CAM-B3LYP predicts that AuGaTe<sub>2</sub> (space group P1, triclinic) has a calculated bandgap energy of 3.20 eV.
r2SCAN+rVV10 gives AlB<sub>3</sub>N<sub>4</sub> (space group Cm, monoclinic) a calculated bandgap energy of 3.11 eV.
HSE06+D3(BJ) gives GaTe (space group R-3m, rhombohedral) ([11-20] axis strained uniaxially by +0.75%) a calculated bandgap energy of 0.45 eV. When unstrained GaTe (layered, C2/m) is measured, the band gap is 1.66 eV (300 K).
DFT (LDA) gives BaS<sub>3</sub> (space group Aea2, orthorhombic) ([010] axis strained uniaxially by -2.4%) a calculated bandgap energy of 0.82 eV. Experimentally, BaS3 (P-421m) has a band gap of 2.51 eV (nanostructure, diffuse reflectance).
DD-PBE0 predicts that CsMg4PAs2 (space group P4/mmm) (+2% biaxial strain in the (100) plane) has a calculated bandgap energy of 2.22 eV.
DD-r2SCANH gives GeO<sub>2</sub> (space group P2<sub>1</sub>/c, monoclinic) a calculated bandgap energy of 8.05 eV. When GeO2 (rutile, P42/mnm) is measured, the band gap is 4.68 eV (10 K, optical absorption).
DFT-r2SCAN predicts that Sr<sub>2</sub>GeSe<sub>4</sub> (space group P2<sub>1</sub>/m, monoclinic) has a calculated bandgap energy of 1.82 eV. Experiment gives Sr2GeSe4 (Ama2) a band gap of 2.0 eV (optical).
DD-r2SCANH predicts that AuCuGa<sub>2</sub>O<sub>4</sub> (space group P-6m2, hexagonal) (at p = 4 GPa) has a calculated bandgap energy of 1.88 eV.
DFT-HSE06 predicts that CuHfSn (space group P6<sub>3</sub>mc, hexagonal) has a calculated bandgap energy of 0.00 eV.
DFT-PBEsol gives CdZnSn<sub>2</sub>SbP<sub>3</sub> (space group P1, triclinic) (at p = 8 GPa) a calculated bandgap energy of 0.53 eV.
DFT-r2SCAN gives Sn<sub>3</sub>S<sub>2</sub>BrCl (space group Cm, monoclinic) (constrained to the Pb<sub>3</sub>S<sub>2</sub>BrCl lattice) a calculated bandgap energy of 1.20 eV.
DFT-PBEsol predicts that VPd<sub>2</sub>Cd (space group Cmmm, orthorhombic) has a calculated bandgap energy of 0.00 eV.
M06-SX predicts that O1-NiO<sub>2</sub> ([1-100] axis strained uniaxially by -1.6%) has a calculated bandgap energy of 3.15 eV.
DFT-PBEsol predicts that Pd<sub>6</sub>InSb (space group P-6m2, hexagonal) has a calculated bandgap energy of 0.00 eV.
evGW@r2SCAN gives Ag<sub>2</sub>AuTlTiS<sub>4</sub> (space group P-42m, tetragonal) a calculated bandgap energy of 2.59 eV.
MS0 predicts that CsRbAl<sub>2</sub>S<sub>4</sub> (space group C2, monoclinic) has a calculated bandgap energy of 4.19 eV.
DFT-HSE06 predicts that Ag<sub>4</sub>Br<sub>3</sub>I (space group I-42m, tetragonal) has a calculated bandgap energy of 2.42 eV. Experimentally, AgBr0.75I0.25 (alloy, Fm-3m) has a band gap of 2.45 eV (4.2 K, analysis of the indirect optical absorption edge).
HLE17 gives CsRb<sub>2</sub>MnO<sub>4</sub> (space group I-4, tetragonal) (constrained to the CsRb<sub>2</sub>ReO<sub>4</sub> lattice) a calculated bandgap energy of 2.19 eV.
optB88-vdW predicts that Ga<sub>5</sub>P<sub>2</sub>As<sub>3</sub> (space group Cm, monoclinic) (at p = 6 GPa) has a calculated bandgap energy of 1.37 eV. In the lab, GaAs0.6P0.4 (alloy, F-43m) at ambient pressure shows a band gap of 1.91 eV (300 K).
DFT-HSE06 gives LuInC3N6 (space group R3) a calculated bandgap energy of 3.73 eV.
optB86b-vdW gives TaP (space group P-62m, hexagonal) a calculated bandgap energy of 0.00 eV. Experiment gives TaP (I41md) a band gap of 0 eV (metallic, no gap).
HISS gives Na (space group Im-3m) (-2.25% biaxial strain in the (111) plane) a calculated bandgap energy of 0.00 eV. Experimentally, unstrained Na (bcc, Im-3m) has a band gap of 0 eV (a metal, no gap).
HSE12s gives HfAgNiAl (space group P6<sub>3</sub>mc, hexagonal) (constrained to the HfPdNiAl lattice) a calculated bandgap energy of 0.00 eV.
DFT-HSE06 predicts that NaAg<sub>3</sub>ZrSe<sub>4</sub> (space group P-43m, cubic) has a calculated bandgap energy of 2.10 eV.